Calculated properties

crystal  space group  case  functional  remark  result  lab value
PtSnO4  -  two-dimensional crystal  DFT-LDA  -  computed width of the largest electronic gap close to E_F 2.030 eV; computed energy of the lowest unoccupied state relative to the highest occupied state 2.030 eV  -
ZnSrB2O5  C2, no. 5  -  LAK  -  computed width of the largest electronic gap close to E_F 4.287 eV; computed energy of the lowest unoccupied state relative to the highest occupied state 4.287 eV  -
Al2Ga2InP5  I-4m2, no. 119  point defect Se(P) (next to 2 Ga and 2 In), Se doping level: 20%  HSE06 hybrid DFT  -  computed width of the largest electronic gap close to E_F 1.691 eV; computed energy of the lowest unoccupied state relative to the highest occupied state 0.000 eV  -
KMnF4  P21/c  neutral K interstitial, 24-atom cell  HSE06 hybrid DFT  -  computed width of the largest electronic gap close to E_F 1.399 eV; computed energy of the lowest unoccupied state relative to the highest occupied state 0.406 eV; total magnetic moment per cell 17 μB; largest atomic spin magnetic moment 4.449 μB  -
TiYSi2O7  C2, no. 5  neutral point defect V(O) (site 4 of 4), periodic cell with 33 atoms  r2SCAN0  -  computed width of the largest electronic gap close to E_F 4.213 eV; computed energy of the lowest unoccupied state relative to the highest occupied state 4.213 eV; total magnetic moment per cell 3 μB; largest atomic spin magnetic moment 0.794 μB  -
Al4P2AsSb  P3m1  neutral As-on-Sb antisite, 72-atom cell  M11  -  computed width of the largest electronic gap close to E_F 5.580 eV; computed energy of the lowest unoccupied state relative to the highest occupied state 5.580 eV  -
AgInSe2 (silver indium selenide)  R-3m, no. 166  point defect Ti(In), 1 in every 7 substituted  HSE06 hybrid DFT  -  computed width of the largest electronic gap close to E_F 0.218 eV; computed energy of the lowest unoccupied state relative to the highest occupied state 0.000 eV  undoped AgInSe2 (I-42d): band gap = 1.22 eV (single crystal, 295 K, optical absorption edge)
Mg8O2AsS5  P1, no. 1  dopants close together  HSEsol  -  computed width of the largest electronic gap close to E_F 2.110 eV; computed energy of the lowest unoccupied state relative to the highest occupied state 2.110 eV  -
ZnHg4Cd3Te8  Pm, no. 6  neutral point defect Te(Hg) (site 2 of 4), periodic cell with 32 atoms  SCAN0  -  computed width of the largest electronic gap close to E_F 1.510 eV; computed energy of the lowest unoccupied state relative to the highest occupied state 1.510 eV  -
ZnBeSe2  Pna21, no. 33  point defect Cl(Se) (site 1 of 2), 1 in every 16 substituted  HSE06 hybrid DFT  -  computed width of the largest electronic gap close to E_F 1.615 eV; computed energy of the lowest unoccupied state relative to the highest occupied state 0.701 eV; total magnetic moment per cell 1 μB; largest atomic spin magnetic moment 0.141 μB  -
Ga7P3As4  R3m, no. 160  neutral point defect V(Ga) (site 5 of 7), periodic cell with 42 atoms  HSE12s  doubtful: the moment doesn't fit the electron count, so bands are partly filled on this k-mesh  computed width of the largest electronic gap close to E_F 0.867 eV; computed energy of the lowest unoccupied state relative to the highest occupied state 0.000 eV; total magnetic moment per cell 2.679 μB; largest atomic spin magnetic moment 0.452 μB  -
VMoO5 (vanadyl molybdate)  P4/n, no. 85  point defect F(O) (1-fold site), F doping level: 10%  DFT-LDA  doubtful  computed width of the largest electronic gap close to E_F 1.563 eV  undoped VMoO5 (P4/n): band gap = 1.6 eV (photoacoustic spectroscopy)